Computed values

Rb<sub>4</sub>TiO<sub>4</sub> (C2/c, No. 15) by hybrid DFT (HSE06) -> computed smallest valence-to-conduction band separation at the same k-point 4.27 eV, computed electronic band gap E<sub>g</sub> with SOC included 4.21 eV, density ρ 3.80 g/cm^3, energy above the lowest-energy combination of other phases -47 meV per atom
Bi<sub>16</sub>O<sub>23</sub> (P1, No. 1), NM calculation by DFT (r2SCAN) -> formation energy per atom -1.2 eV atom⁻¹
(10-17) Mg<sub>3</sub>NiSbTe<sub>2</sub> surface (R3m, No. 160) by RPBE -> adsorption energy of atomic hydrogen at the GGA-RPBE level -0.25 eV
Sr5Ge3H (I4/mcm) by DFT (r2SCAN) -> mean atomic volume 29 Å3/atom
Ti<sub>2</sub>Te<sub>3</sub>S (C2/m, No. 12) by r2SCAN+rVV10 -> formation energy per atom -1.0 eV atom⁻¹
Sc7WN9 (P312) by DFT (r2SCAN) -> mean atomic volume 12 Å3/atom
BiMg<sub>3</sub>Al<sub>5</sub>Te<sub>9</sub> (P1, No. 1) by hybrid DFT (HSE06) -> computed smallest valence-to-conduction band separation at the same k-point 2.10 eV, computed electronic band gap E<sub>g</sub> with SOC included 1.93 eV
Tl<sub>2</sub>Ca<sub>2</sub>Te<sub>3</sub> (R-3m, No. 166) by r2SCAN+rVV10 -> mean atomic volume 34 Å3/atom
MgZn<sub>4</sub>O<sub>5</sub> (P2<sub>1</sub>, No. 4) by hybrid DFT (HSE06) -> computed smallest valence-to-conduction band separation at the same k-point 3.08 eV [experiment: Zn0.8Mg0.2O (alloy, Fm-3m): smallest direct gap 4.73 eV (film, abstract says band gap)]
HfTe (P4/nmm, No. 129) by r2SCAN+D3 -> area-normalized exfoliation energy 36.8 meV/Å², non-dispersion part of the exfoliation energy 9.6 meV/Å²
Ca<sub>3</sub>Sc<sub>8</sub>In<sub>3</sub>S<sub>16</sub> (P6<sub>3</sub>/mmc, No. 194) by r2SCAN+rVV10 -> incompressibility 54 GPa
Tb<sub>2</sub>MgZrO<sub>6</sub> (P2<sub>1</sub>/c, No. 14) by r2SCANh -> electronic dielectric constant 3.95, frequency of the lowest Γ-point optical mode 79 1/cm, frequency of the highest optical mode at the Γ point (LO–TO splitting included) 696 1/cm
NiRh<sub>3</sub> (Pm-3m, No. 221) by DFT (r2SCAN) -> energy above the lowest-energy combination of other phases 20 meV per atom, Fermi-level density of states 0.94 per eV per atom
Sr5Sn2P6 (Pbam), (110) surface by DFT (r2SCAN) -> specific surface energy 0.7 J/m²
LiHfPd (P4/nmm) by DFT (r2SCAN) -> density ρ 9.51 g/cm^3, energy above the lowest-energy combination of other phases -19 meV per atom, cohesive energy 4.53 eV atom⁻¹, Fermi-level density of states 0.34 per eV per atom
CsCuZn<sub>12</sub>Al<sub>2</sub> (P-62m, No. 189) by r2SCAN+rVV10 -> magnetic moment 0.0 μ_B/atom
VP2 (I4/mcm), (213) surface by DFT (r2SCAN) -> specific surface energy 1.2 J/m²
BiSb<sub>2</sub>O<sub>6</sub> (C2/c, No. 15) by DFT (r2SCAN) -> magnetic moment 0.0 μ_B/atom
Zn<sub>7</sub>Ge(SH)<sub>12</sub>F<sub>4</sub> (C2, No. 5) by hybrid DFT (HSE06) -> computed smallest valence-to-conduction band separation at the same k-point 4.80 eV, computed electronic band gap E<sub>g</sub> with SOC included 4.62 eV
U<sub>4</sub>Zr<sub>5</sub>C<sub>9</sub> (P-31m, No. 162) by DFT (r2SCAN) -> formation energy per atom -0.7 eV atom⁻¹
YAgScGaO<sub>5</sub> (P31m, No. 157) by DFT (r2SCAN) -> magnetic moment 0.0 μ_B/atom
CaB<sub>5</sub>O<sub>7</sub>F<sub>3</sub> (Cmc2<sub>1</sub>, No. 36) by DFT (r2SCAN) -> mean atomic volume 10 Å3/atom
(105) Zr<sub>2</sub>N surface (I4<sub>1</sub>/amd, No. 141) by r2SCAN+rVV10 -> vacuum work function 2.9 eV
Ca<sub>3</sub>N<sub>2</sub> (P-3m1, No. 164) by DFT (r2SCAN) -> mean atomic volume 17 Å3/atom